Simulation summary

Q: What does DFT-PBE give for a (11-20) slab of GeSi3 [R3m] (3.9 Å film, hydrogen-capped)?
A: The ionization energy is 5.1 eV.

Task: estimate the DFT-PBEsol result for a (001) slab of α-ZnP2 [P43212] (9.2 Å film).
Answer: ionization energy 5.1 eV

Task: estimate the LAK result for a 2D form of In6Te3Se2S (remark: doubtful).
Answer: ionization energy 5.8 eV

Task: estimate the DFT-PBE result for the (11-20) surface of CuInTe2 [P3m1] (8.8 Å film).
Answer: ionization energy 4.5 eV

Task: estimate the PBE+D3(BJ) result for a (110) slab of zinc-blende CdS (16.5 Å film).
Answer: ionization energy 6.0 eV
When CdS (phase not stated) is measured, the ionisation energy is 6.7 eV (single crystal, (110) face, 1x1 surface).

Task: estimate the DFT (LDA) result for a 2D form of SnSSe [P21/m] (2 layers).
Answer: ionization energy 6.2 eV

Q: What does PBE+D3(BJ) give for a 2D form of Hf3SeS5 [P31m] (2 layers)?
A: The ionization energy is 6.1 eV.

Q: What does PBE0@PBE give for a (110) slab of BaSrO2 [P4/mmm] (5.4 Å film)?
A: The ionization energy is 4.4 eV.

Task: estimate the DFT (LDA) result for a 2D form of MoSSe [Cm] (1 layer).
Answer: ionization energy 5.9 eV

Task: estimate the DFT (LDA) result for a (001) slab of rock-salt KI (10.5 Å film).
Answer: ionization energy 5.9 eV
When KI (Fm-3m) is measured, the ionisation energy is 7.3 eV (photoemission threshold).

Task: estimate the DFT-PBE result for a (11-20) slab of InGaZnO4 [R3m] (5.0 Å film).
Answer: ionization energy 5.9 eV

Task: estimate the HSE06@PBE result for a 2D form of W2S3Se [Cm] (2 layers) (remark: doubtful).
Answer: ionization energy 5.7 eV

Q: What does HSE06@PBE give for a 2D form of ZrNBr [Pmmn] (1 layer)?
A: The ionization energy is 7.1 eV.

Task: estimate the r2SCANh result for a (11-20) slab of delafossite CuInO2 (8.3 Å film).
Answer: ionization energy 4.9 eV

Q: What does DFT (LDA) give for a 2D form of Ga2TeSe [R3m] (1 layer) (remark: doubtful)?
A: The ionization energy is 5.2 eV.

Task: estimate the DFT-PBE result for a (100) slab of In3Ga2Sb5 [C2] (10.1 Å film).
Answer: ionization energy 4.8 eV

Task: estimate the DFT-HSE06 result for the (11-20) surface of Cd2Hg2S3Se [P3m1] (10.7 Å film).
Answer: ionization energy 6.2 eV

Q: What does DFT (LDA) give for a (11-20) slab of Ga2AlN3 [P3m1] (9.5 Å film)?
A: The ionization energy is 6.0 eV.

Q: What does DFT-PBE give for the (001) surface of galena (PbS) [Fm-3m] (11.8 Å film)?
A: The ionization energy is 4.5 eV.
In experiments on PbS (Fm-3m), the ionisation energy is 5 eV (photoemission threshold).

Q: What does rev-vdW-DF2 give for a sheet of Mo2S3Se [C2/m] (2 layers)?
A: The ionization energy is 5.9 eV.

Task: estimate the DFT-PBEsol result for a (100) slab of theta-Al2O3 [C2/m] (22.9 Å film).
Answer: ionization energy 6.8 eV

Q: What does rSCAN give for the (11-20) surface of SnGe2SeTe2 [P3m1] (4.2 Å film)?
A: The ionization energy is 5.0 eV.

Q: What does HSE06+D3(BJ) give for the (110) surface of zinc-blende InAs [F-43m] (8.8 Å film)?
A: The ionization energy is 5.3 eV.
Measurements on it find an ionisation energy of 5.42 eV ((110) face).

Task: estimate the DFT-PBEsol result for a (11-20) slab of Hg2SSe [P3m1] (4.3 Å film).
Answer: ionization energy 5.6 eV

Task: estimate the HSE06@PBE result for the (001) surface of GeSiO4 [P21/c] (4.7 Å film).
Answer: ionization energy 9.6 eV

Q: What does DFT-PBEsol give for a (11-20) slab of MgZnSe2 (about 8 Å thick ({110} on the underlying cubic axes), with O for the outermost Se)?
A: The ionization energy is 5.4 eV.

Q: What does rev-vdW-DF2 give for a 2D form of BAs [P3m1] (1 layer)?
A: The ionization energy is 5.1 eV.

Task: estimate the DFT-PBEsol result for the (010) surface of Sc3InAlN5 [Cm] (6.7 Å film).
Answer: ionization energy 4.1 eV

Q: What does DFT-PBEsol give for the (001) surface of α-PbF2 [Pnma] (3.8 Å film)?
A: The ionization energy is 6.7 eV.

Task: estimate the DFT-r2SCAN result for a (10-10) slab of wurtzite MgTe (11.9 Å film).
Answer: ionization energy 6.1 eV

Q: What does DFT (LDA) give for a (10-10) slab of zincite (ZnO) (11.2 Å film)?
A: The ionization energy is 6.2 eV.
As measured, it has an ionisation energy of 7.82 eV ((10-10) face).

Task: estimate the DFT-r2SCAN result for the (110) surface of InGaS3 [C2/m] (11.0 Å film).
Answer: ionization energy 5.7 eV